{"compound": "monoclinic ZrSnGeSiO8", "space_group": "Pm", "system": "1 + 1 superlattice", "method": "rigid-ion Morse (force field)", "mean atomic volume [Å³ per atom]": 10.6}
{"compound": "monoclinic Co2Ni2Si3Ge", "space_group": "Pm", "system": "1 + 1 superlattice", "method": "PBE", "E_form [eV atom⁻¹]": -0.45}
{"compound": "orthorhombic CsSnClIBr", "space_group": "Pmmm", "system": "1 + 1 superlattice", "method": "AM05", "m_e* [m0]": 0.76}
{"compound": "orthorhombic PbBrCl", "space_group": "Cmmm", "system": "1 + 1 superlattice", "method": "LDA (VWN)", "hole effective mass (harmonic mean over directions) [m0]": 1.121}
{"compound": "orthorhombic Zn2Cd2S2TeSe", "space_group": "Fmm2", "system": "1 + 1 superlattice", "method": "PET-OMAD-S (machine-learned potential)", "Debye temperature Θ_D from the average sound velocity [K]": 228.1}
{"compound": "Bi2Te3", "system": "sheet, two layers, parallel, Te over a deeper Te", "method": "HSEsol", "calculated band gap [eV]": 0.84}
{"compound": "Bi2S3", "system": "free-standing 2D crystal, two layers, parallel, S over S", "method": "HSE06@PBE", "conduction band minimum below the vacuum level [eV]": 5.08}
{"compound": "monoclinic Al3Ga3P4As2", "space_group": "Cm", "system": "2 + 2 superlattice", "method": "PBEsol+D3", "hole effective mass (harmonic mean over directions) [m0]": 0.259}
{"compound": "MoS2", "system": "sheet, two layers, parallel, S over S", "method": "PBE+D3(BJ)", "VBM depth below vacuum [eV]": 5.70}
{"compound": "monoclinic PtPdTe2Se2", "space_group": "P2", "system": "2 + 2 superlattice", "method": "PBE+D3(BJ)", "density of states N(E) averaged over approximately E_F ± 0.4 eV [states/eV per atom]": 0.404}
{"compound": "monoclinic Pb3CdSe4", "space_group": "C2/m", "method": "MACE-MPA-0 (machine-learned potential)", "K_0 [GPa]": 45}
{"compound": "2H delafossite CuAlO2", "measured": "a = 2.863, c = 11.314 Å; CuAlO2 (delafossite, R-3m): density = 5.06 g/cm³", "method": "PBEsol", "ρ_calc [g cm⁻³]": 5.127, "nearest-neighbor distance averaged over all atoms [angstrom]": 1.868, "lattice constant a [angstrom]": 2.850, "cell length c [angstrom]": 11.29, "mean bond length at the Al site for 6-fold coordination [angstrom]": 1.908}